DFT results

PBE+D3(BJ) run on GaBNAs (space group P-6m2) finished: compression modulus = 74 GPa
revPBE run on CoFe (space group Pm-3m) finished: mean atomic volume = 12 Å³/atom; vs measured: volume = 11.66 Å³/atom (diffraction)
PBEsol+D3 run on AlGaAs2 (space group Pmc21) finished: energy per atom referenced to the Cm atomic arrangement = 0.624 meV atom⁻¹
GFN1-xTB (tight binding) run on wurtzite InN (space group P63mc) (remark: without LO-TO splitting) finished: maximum zone-center phonon frequency (no LO-TO splitting) = 432 1/cm; vs measured: InN (F-43m): highest zone-centre phonon = 457 cm⁻¹ (film, Raman scattering)
rigid-ion Morse (force field) run on ordered Mg0.5Zn0.5O (space group R-3m), biaxially strained by +2% in the (0001) plane, cell otherwise fixed finished: elastic strain energy = 9.446 meV atom⁻¹, average in-plane stress (tensile positive) = 7.768 GPa
PBE run on AgAsO3 (space group C2/c), on the lattice of AgVO3 finished: average nearest-neighbor distance = 1.823 angstrom, mean distance between the arsenic site and the 4 closest atoms = 1.748 angstrom
PBEsol run on SnGeTe2 (space group R-3m) finished: E_f = -0.2 eV atom⁻¹
MACE-MPA-0 (machine-learned potential) run on ordered Hf0.5Ti0.5O2 (space group C2/m), -1.2% (001) biaxial strain finished: mean atomic volume = 13 Å³/atom
LDA run on Sc2GaAlO6 (space group P-6m2), -3% biaxial strain in the (0001) plane finished: hole eff. mass (directional harmonic avg.) = 1.241 m₀, average in-plane stress (tensile positive) = -12.55 GPa
PBEsol run on Cd2MnSiO6 (space group Fm-3m) (remark: not the ground state) finished: E_f = -1.6 eV atom⁻¹
MACE-MPA-0 (machine-learned potential) run on alpha-cristobalite SiO2 (space group P41212) finished: mean atomic volume = 16 Å³/atom; vs measured: volume = 14.40 Å³/atom (338 K, diffraction)
PBE run on Li2NbTaO6 (space group R3), lattice parameters set to Li2NbBiO6 values finished: computed band gap = 4.1 eV
r2SCAN run on WMoN2 (space group Pmm2), -2% uniaxial strain along [100] (remark: doubtful: the average over energy may be far from the value at the Fermi level itself, and can even change the other way) finished: DOS near EF (about ±0.2 eV) = 0.502 states/eV per atom
r2SCAN run on Na3CuI4 (space group P-43m) finished: lowest optical phonon frequency at Γ (imaginary shown as negative) = 26.01 1/cm, average high-frequency dielectric constant = 3.023
LDA run on Si2CGe (space group Cm), -1% (001) biaxial strain finished: computed band gap = 0.0 eV
rSCAN run on Cd2AsBr, sheet finished: computed lowest direct bandgap = 0.169 eV